DFT results

ZrPtSi (#62), +2.25% biaxial strain in the (001) plane, other dimensions held by PBEsol -> energy relative to the unstrained structure 21.52 meV/atom, mean biaxial stress (tension positive) 9.053 GPa
pyrochlore La2Ti2O7 (#227), +2% biaxial strain in the (110) plane by PBEsol -> calculated band gap 2.76 eV [experimental value: unstrained La2Ti2O7 (monoclinic perovskite, P21): band gap = 3.8 eV]
Eu2AgSi3 (#70) by PBE+U -> length of lattice vector a 8.449 angstrom, unit-cell edge length b 14.66 angstrom, c lattice constant 18.06 angstrom [experimental value: a = 8.42, b = 14.585, c = 17.864 Å (diffraction, on the paper's own axes)]
In4Al2N4AsP (Cm) by r2SCAN -> volume per atom 17.2 Å3/atom